Computed values

| crystal | space group | system | method | remark | result | lab value |
|---|---|---|---|---|---|---|
| ordered RhIn0.2Al0.8 | P4/mmm | - | r2SCAN-L | - | average volume per atom 14.1 Å^3/atom | - |
| CO2 | Pa-3 | - | TASK | - | theoretical minimum direct band gap 9.817 eV | - |
| AgUSb2 | P4/nmm | - | DFT-LDA | - | net magnetic moment μ 0.60 μ_B/atom | - |
| Pb2MgZnSe4 | Pmmm | on the lattice of Pb2CdZnSe4 | HSE06 hybrid DFT | - | DOS within ~0.2 eV of EF 0.081 states/eV per atom | - |
| InCa2 | P-62m | using the Sr2In cell parameters | PET-OMAD-S (machine-learned potential) | - | c44 14.45 GPa; VRH Poisson's ratio 0.217; longitudinal sound velocity vl (polycrystalline) 3.003 km/s; polycrystalline shear wave velocity 1.806 km/s; θD from elastic constants 175.8 K | - |
| CaFeBi2O6 | R3 | - | OFR2 | - | theoretical bandgap 0.00 eV | - |
| CrSn2Te2F2 | P-4m2 | (001) plane strained biaxially by +1.5% | HSE06 hybrid DFT | not the ground state | net magnetic moment μ 0.00 μ_B/atom | - |
| PtCo4Nb | F-43m | - | HSE06 hybrid DFT | - | DOS within ~0.2 eV of EF 0.490 states/eV per atom; spin polarization ratio near the Fermi energy -72.16 %; largest local magnetic moment (spin contribution) 2.099 μ_B | - |
| Ge | Im-3m | - | WC | - | average volume per atom 18.5 Å^3/atom | Ge (Fd-3m): volume 22.64 Å³/atom (298 K, diffraction) |
| SnAgBaNaS4 | I-4 | - | DFT (PBEsol) | - | c13 26.29 GPa; c33 47.37 GPa; c44 13.85 GPa; VRH Poisson's ratio 0.340; longitudinal sound velocity vl (polycrystalline) 3.732 km/s; polycrystalline shear wave velocity 1.838 km/s | - |
| RhPbRbF6 | F-43m | - | DFT-LDA | - | formation energy from the elements -2.41 eV/atom | - |
| AlMg2 | P2_1/m | - | OFR2 | - | formation energy from the elements 0.04 eV/atom | - |
| Pt5Cu | Amm2 | - | MEAM (force field) | - | average volume per atom 14.7 Å^3/atom | - |
| MgLa2CoCu | P4/mmm | on the lattice of MgLa2CoAg | AM05 | - | theoretical bandgap 0.00 eV | - |
| C16H11BrO | P2_1/c | 3 GPa | r2SCAN+D3(BJ)-ATM | - | theoretical bandgap 1.82 eV | - |
| hexagonal NiMnSi | - | - | DFT (PBEsol) | - | net magnetic moment μ 0.78 μ_B/atom | NiMnSi (Pnma): saturation moment per atom 0.773 μB (300 K, at 20 kOe) |
| Pd5Fe3 | P4/mmm | - | PET-OMat-S (machine-learned potential) | - | Hill-averaged shear modulus GH 63.49 GPa; E_VRH 165.2 GPa; c11 241.4 GPa; c12 55.40 GPa; c13 113.1 GPa; c33 200.4 GPa | - |
| C10H24Cu2N4O8 | P-1 | - | r2SCAN+D3(BJ) | not the ground state | average volume per atom 8.3 Å^3/atom | volume 8.57 Å³/atom (123 K, diffraction) |
| AgZn | Fd-3m | - | vdW-DF3-opt2 | - | theoretical bandgap 0.00 eV | AgZn (phase not stated): band gap 0 eV (metallic, no gap) |
| TiSe5 | Cmcm | at 0.5 GPa | SCAN+rVV10 | - | average volume per atom 23.8 Å^3/atom | - |
| ordered Sn0.5Ge0.5Pb2 | Cm | - | MS1 | - | DOS within ~0.2 eV of EF 0.216 states/eV per atom | - |
| Pt5Fe | C2/m | - | DFT (PBEsol) | - | average volume per atom 14.6 Å^3/atom | - |
| Bi8PdZnRh2 | I4/mmm | - | r2SCAN meta-GGA | - | DOS within ~0.4 eV of EF 0.347 states/eV per atom | - |
| SnGaLa | P6/mmm | - | SevenNet-0 (machine-learned potential) | - | Hill-averaged shear modulus GH 2.91 GPa; E_VRH 8.55 GPa; c11 65.36 GPa; c12 64.61 GPa; c13 36.25 GPa; c33 39.12 GPa | - |
| AlIrZrBe | F-43m | - | rSCAN | - | mh* (harmonic average over directions) 0.473 m0 | - |
| MnNa3Cl5 | I4/mcm | - | DFT (PBEsol) | - | net magnetic moment μ 0.56 μ_B/atom | - |
| Mg2Hg4SeTe5 | Cm | - | HSE06 hybrid DFT | - | theoretical bandgap 0.73 eV | - |
| ordered Al0.5In0.5Bi2Se4 | P2/m | - | HSE06 hybrid DFT | - | DOS within ~0.4 eV of EF 0.293 states/eV per atom | - |
| MgYCu2 | P63/mmc | at 10 GPa | SevenNet-0 (machine-learned potential) | - | average volume per atom 17.0 Å^3/atom | - |
| lutetium monogermanide | Cmcm | using the YGe cell parameters | HISS | - | polycrystalline shear wave velocity 2.322 km/s; θD from elastic constants 270.5 K | - |
| CrP2Se6 | R3 | - | HSE06 hybrid DFT | - | net magnetic moment μ 0.22 μ_B/atom | - |
| AlNiLa2O6 | R-3 | nonmagnetic calculation | DFT (PBEsol) | - | average volume per atom 10.9 Å^3/atom | - |